Zr3Rh2Pt (P4/mmm) by DFT-PBEsol -> cell volume per atom 17.5 Å³/atom
boron suboxide (R-3m, no. 166) by DFT-PBEsol -> cell volume per atom 7.3 Å³/atom [lab value: volume 7.34 Å³/atom (diffraction)]
CdLa5S8 (I-4, no. 82) by PET-OMat-S (machine-learned potential) -> cell volume per atom 23.9 Å³/atom
BiCdSbZn2 (P-3m1, no. 164), (0001) biaxial strain, ε = -1.5% by PET-OMAD-S (machine-learned potential) -> cell volume per atom 24.0 Å³/atom